Formula; Space group; System; measured; Functional; Remark; Result
Ga₃P₂As; P3m1; -; -; HSE06@PBE; -; calculated VBM–CBM gap 2.04 eV
Pb₂SSe; R-3m; -; -; MACE-MPA-0 (machine-learned potential); -; mean atomic volume 28.7 A^3/atom
PdPbBi; I4mm; +0.5% (001) biaxial strain; -; PBE+D3(BJ); -; "density of states at the Fermi level 0.419 states/eV per atom; mean carrier speed at the Fermi energy 8.690 10⁵ m/s; strain energy 0.408 meV/atom; average in-plane stress (σ_xx + σ_yy)/2 (tensile > 0) 0.545 GPa"
CsCl-type FeAl; -; -; ordered moment = 0 μB (for Fe); PW91; -; "elastic stiffness constant C12 136.7 GPa; elastic stiffness constant C44 138.3 GPa; largest local spin magnetic moment μ_spin 0.733 Bohr magnetons; free-carrier plasma energy averaged over all directions 5.711 eV; mean ρ_0 × λ over crystal directions 6.119 10⁻¹⁶ Ω m²; Poisson's ratio (Hill) 0.263"
ScTi₆Mo; P-6m2; -; -; r2SCAN+rVV10; doubtful: it includes the strain energy of another functional's geometry; enthalpy of formation 0.11 eV/atom
GeSi₂; I-4m2; -; -; GFN1-xTB (tight binding); -; mean atomic volume 22.7 A^3/atom
CdI2-type HfS₂; -; -; -; PBE+D3(BJ); -; mean atomic volume 21.5 A^3/atom
CdSnO₂; P2₁/m; under 4 GPa pressure; -; DFT (r2SCAN); -; "a 5.013 Å; cell parameter along the b axis 3.411 Å; lattice parameter c 7.675 Å; density 6.759 g cm⁻³; average nearest-neighbour interatomic distance 2.099 Å; shortest center-to-vertex distance in the O coordination polyhedron 2.029 Å"
K₂ScCuI₆; Fm-3m; -; -; PET-OMat-S (machine-learned potential); -; lowest optical-branch frequency at the BZ center (negative for an imaginary mode) -33.39 cm^-1
CuSn₄AuBi₄; C2; +2.4% (001) biaxial strain; -; DFT-PBE; -; mean atomic volume 28.7 A^3/atom
NbMoN₂; Pmm2; -; -; DFT-PBEsol; -; near-Fermi-level density of states (DOS, window half-width ≈ 0.2 eV) 0.389 states/eV per atom
RuMoCN; P-6m2; -; -; DFT-PBEsol; -; enthalpy of formation 0.16 eV/atom